Calculated properties

| crystal | case | theory | remark | maximum zone-center phonon frequency (no LO-TO splitting) [cm-1] | measured |
|---|---|---|---|---|---|
| corundum-type indium sulfide | strained +1.5% in shear between [0001] and [1-100] | r²SCAN | without LO-TO splitting | 344 | unstrained In2S3 (beta, I41/amd): highest zone-centre phonon 368 cm⁻¹ (300 K, Raman) |